Calculated properties

[PBE0] GaS (gallium(II) sulfide), 2D slab, ε_biax = +3.6% in plane: theoretical minimum direct band gap = 3.059 eV
[LDA] WMo3S7Te in P3m1, -1% (0001) biaxial strain: theoretical minimum direct band gap = 1.133 eV
[HSE06] CdTiBi2 in R3m, on the lattice of CdTiSb2: theoretical minimum direct band gap = 0.638 eV
[HSE06@PBE] Na2Cd3Te4 in P-43m: theoretical minimum direct band gap = 1.661 eV
[r2SCAN] W2Se3S, 2D slab: theoretical minimum direct band gap = 1.702 eV
[PBEsol] CsLiCrO4 in F-43m, +3% biaxial strain in the (111) plane: theoretical minimum direct band gap = 2.822 eV
[PBE+D3(BJ)] RbO3Cl in R3m, uniaxial [1-100] strain of +1.6%: theoretical minimum direct band gap = 5.310 eV
[PBE+D3(BJ)] tetragonal tin monoxide, +0.8% (001) biaxial strain (remark: doubtful: the gap is so narrow that the bands may be crossed or inverted): theoretical minimum direct band gap = 1.838 eV; vs observed: unstrained SnO (P4/nmm): smallest direct gap = 2.27 eV
[GLLB-SC] BaSb2O6 (barium antimonate) in P-31m, -2.4% (11-20) biaxial strain: theoretical minimum direct band gap = 5.700 eV
[HSE06@PBE] Sr2GaTaO6 (strontium gallium tantalate) in I4/m: theoretical minimum direct band gap = 6.020 eV
[HSE06@PBE] YLuO3 in R-3c: theoretical minimum direct band gap = 5.379 eV
[HSE06@PBE] cubic SrHfO3 in Pm-3m, -1.6% uniaxial strain along [110]: theoretical minimum direct band gap = 5.707 eV; vs observed: SrHfO3 (Pnma): band gap = 6.1 eV (film, spectroscopic ellipsometry)
[HSE06@PBE] hexagonal InGaO3, +2% biaxial strain in (0001), no Poisson relaxation: theoretical minimum direct band gap = 3.019 eV; vs observed: unstrained InGaO3 (β-Ga2O3 type, C2/m): band gap = 3.3 eV (approximate)
[HSE03] cubic PbTiO3 in Pm-3m: theoretical minimum direct band gap = 2.509 eV
[SCAN] W2S3Se in Cm, uniaxial [010] strain of -1.5%: theoretical minimum direct band gap = 1.595 eV
[GW (G₀W₀@PBE)] CaCdZn2O4 in Amm2, +1.5% biaxial strain in the (010) plane: theoretical minimum direct band gap = 1.648 eV
[PBEsol] BaSrZr2O6 in Fm-3m: theoretical minimum direct band gap = 3.134 eV
[HSE06] SiO2 (silica) in Fd-3m, +2% biaxial strain in (110), no Poisson relaxation: theoretical minimum direct band gap = 6.887 eV; vs observed: unstrained SiO2 (P42/mnm): optical gap = 8.75 eV (single crystal, 290 K, optical absorption threshold)
[GW (G₀W₀@LDA)] fluorite cadmium fluoride, +0.8% (111) biaxial strain: theoretical minimum direct band gap = 6.308 eV; vs observed: unstrained CdF2 (Fm-3m): smallest direct gap = 8.4 eV
[PBEsol0] YSc2N3 in P-3m1 (remark: doubtful: the step to a band edge, which was taken from another method's bands, may not hold here): theoretical minimum direct band gap = 2.414 eV
[HSE06] ScYAl2N4 in P2/m: theoretical minimum direct band gap = 1.813 eV
[HSE03] Sr2TiZrO6 in P4/mmm, in the Sr2TiRuO6 lattice: theoretical minimum direct band gap = 3.941 eV
[HSE06+D3(BJ)] BiTeCl (bismuth tellurochloride), 2D slab, uniaxially strained by +0.8% along a shortest lattice vector: theoretical minimum direct band gap = 2.480 eV
[HSE06@PBE] PbSiC2 in P3m1, -3% (0001) biaxial strain: theoretical minimum direct band gap = 1.091 eV